Simulation summary

Task: estimate the r²SCAN+rVV10 result for IrCo3Al4 (No. 123).
Answer: DOS near EF (about ±0.2 eV) 0.439 states/eV per atom

Task: estimate the HSE06 result for In4Al3N7 (No. 160) (at the lattice parameters of Sc4Al3N7).
Answer: computed band gap 3.14 eV

Q: What does HSE06 give for RbAgBr3 (No. 87) (uniaxial [100] strain of +3%, laterally clamped)?
A: The computed band gap is 0.00 eV.

Task: estimate the HSE12 result for cadmium cyanamide (No. 166) (sheared by +3.6% between the [11-20] and [0001] axes).
Answer: computed band gap 3.96 eV

Q: What does rVV10 give for C4H10N4O2 (No. 2) (at 4 GPa) (remark: doubtful: the cell isn't fully relaxed)?
A: The atomic volume is 7.1 Å^3/atom.

As measured, AgGaSe2 (I-42d) has a band gap of 1.8 eV (powder, optical band gap).
Task: estimate the LAK result for silver gallium selenide (No. 84).
Answer: computed Eg (direct) 2.905 eV

Q: What does rev-vdW-DF2 give for MoReS2Te2 (No. 44) (+1.6% biaxial strain in (001), no Poisson relaxation)?
A: The DOS near EF (about ±0.4 eV) is 0.449 states/eV per atom.

Q: What does PBEsol+SOC give for CsCl-type cobalt monosilicide (uniaxially strained by +1% along [111])?
A: The DOS near EF (about ±0.2 eV) is 0.901 states/eV per atom, the max. atomic spin moment ms is 0.476 Bohr magnetons and the largest orbital moment magnitude on any atom is 0.011 Bohr magnetons.

In the lab, Cs2UO4 (I4/mmm) shows a formation enthalpy of -1931 kJ/mol (298.15 K).
Task: estimate the SevenNet-0 (machine-learned potential) result for Cs2UO4 (I4/mmm).
Answer: formation enthalpy -2.68 eV atom⁻¹

Task: estimate the MACE-MPA-0 (machine-learned potential) result for Y2Si2Se7 (C2/m).
Answer: atomic volume 29.3 Å^3/atom

Q: What does r2SCAN give for GaAl6NAs6 (No. 8)?
A: The ρ is 4.013 g/cm³, the nearest-neighbor distance averaged over all atoms is 2.299 Å, the lattice constant a is 16.72 Å, the lattice parameter b is 3.891 Å, the cell length c is 9.500 Å and the interaxial angle β in the conventional cell is 111.4 deg.

Task: estimate the HSE06 result for HfRu3C (No. 221).
Answer: DOS near EF (about ±0.2 eV) 0.180 states/eV per atom